First-principles data

When FeI2 (P-3m1) is measured, a = 4.04, c = 6.75 Å (CdI2 type). Within rev-vdW-DF2, CdI2-type iron(II) iodide is found to have a lattice constant a of 3.961 Å and a lattice constant c of 6.716 Å.

Within PBE+D3(BJ), W2Mo2S7Se in Pm is found to have a formation energy of -0.9 eV/atom.

Experiment gives bulk SiO2 (P42/mnm) an optical gap of 8.75 eV (single crystal, 290 K, optical absorption threshold). The (110) face of orthorhombic tridymite (silica) in C222$_{1}$, orthorhombic (d$_{slab}$ = 13.1 Å) was studied in PBEsol, where its calculated smallest direct gap equals 2.118 eV.

trigonal AsGaIn$_{2}$Sb$_{2}$ in P3m1, trigonal was studied in PBE (remark: without LO-TO splitting), where its highest zone-center phonon frequency equals 233 cm-1.

Within GFN1-xTB (tight binding), In4P2AsBi in P1 is found to have a volume of 30 Å³/atom.

Within PBEsol, the 2H-aluminum nitride (10$\bar{1}$0) surface (d$_{slab}$ = 8.1 Å) (remark: doubtful: it includes the strain energy of another functional's geometry) is found to have a surface energy of 2.3 J/m2.

Within r2SCAN, a (11-20) film of AgAl3 (about 10 Å thick, with Mg for the outermost Ag) (remark: doubtful) is found to have a density of states within about 0.2 eV of the Fermi level of 0.433 states/eV per atom.

Measurements on GeSe (Pnma) find a band gap of 1.26 eV (nanostructure, 4 layers, diffuse reflectance). Within rSCAN, a sheet of rhombohedral germanium selenide (layer count 2) is found to have a calculated band gap of 1.2 eV.

Within LDA, the Bi$_\text{Sn}$ defect in trigonal HfS$_{2}$SnTe$_{2}$ in P3m1, trigonal (-0.5% (0001) epitaxial strain, dopant fraction 1/4) is found to have a density of states within about 0.4 eV of the Fermi level of 0.322 states/eV per atom.

the rhombohedral Al$_{2}$PSb (11$\bar{2}$0) surface in R3m, rhombohedral (d$_{slab}$ = 4.1 Å) was studied in HSE06, where its electron affinity equals 3.5 eV.

Within PBEsol, monoclinic cadmium pyrovanadate in C2/m, monoclinic is found to have a static dielectric constant of 14.

Bi substituting for Zr (site 1 of 2) in HfZr3N4 in Pmmm (8.33% Bi) was studied in r2SCAN, where its density of states within about 0.4 eV of the Fermi level equals 0.294 states/eV per atom.

The As$_\text{Te}$ defect in hexagonal HfSe$_{2}$Te$_{2}$W in P$\bar{6}$m2, hexagonal (on 1 of 8 sublattice sites) was studied in r2SCAN+D3(BJ), where its density of states within about 0.4 eV of the Fermi level equals 0.362 states/eV per atom.

Within PBE+D3(BJ), monoclinic S$_{4}$SnV in P2/m, monoclinic is found to have a volume of 19 Å³/atom.

Pt substituting for Ni (14-fold site) in Mg3Ni20B6 in Fm-3m (1 in 20) was studied in SevenNet-l3i5 (machine-learned potential), where its substitution energy equals -0.3 eV.

Within PBE, the rhombohedral Li$_{2}$NbO$_{6}$Ta (11$\bar{2}$0) surface in R$\bar{3}$, rhombohedral (d$_{slab}$ = 5.2 Å) (remark: doubtful: the cells may differ in a second way, such as a distortion that only some of them made, so their differences needn't come from the stated change) is found to have an electron affinity of 3.0 eV.

Within r2SCAN, trigonal Mo$_{7}$N$_{8}$Ti in P3m1, trigonal is found to have a density of states within about 0.4 eV of the Fermi level of 0.437 states/eV per atom.

Within PBEsol, rhombohedral Hf$_{2}$HgO$_{6}$Zn in R3, rhombohedral is found to have a hole mass (harmonic mean over directions) of 1.401 m_e.

rhombohedral GeOs$_{4}$Sn$_{3}$ in R3, rhombohedral was studied in MACE-MPA-0 (machine-learned potential), where its volume equals 17 Å³/atom.

Within PET-OMat-S+D3(BJ) (machine-learned potential), the neutral V$_\text{K}$ defect in cubic K$_{2}$NbO$_{6}$Ta in Fm$\bar{3}$m, cubic (40-atom cell, chemical potentials of the pure elements) is found to have a formation energy of 4.0 eV.

Within SevenNet-l3i5 (machine-learned potential), monoclinic Sb$_{2}$Sn$_{2}$Ti$_{3}$ in C2/m, monoclinic (remark: without LO-TO splitting) is found to have a highest zone-center phonon frequency of 234 cm-1.

When CuI (sphalerite, F-43m) is measured, the band gap is 2.95 eV (298 K, direct). trigonal copper(I) iodide in P3m1, trigonal was studied in HSE06, where its calculated band gap equals 2.9 eV.

The (010) face of bismite (bismuth oxide) (d$_{slab}$ = 8.1 Å) was studied in PBE+D4, where its ionization energy equals 5.0 eV.

monoclinic Br$_{2}$CsI$_{4}$RbSn in Cm, monoclinic was studied in PBE, where its formation energy equals -1.1 eV/atom.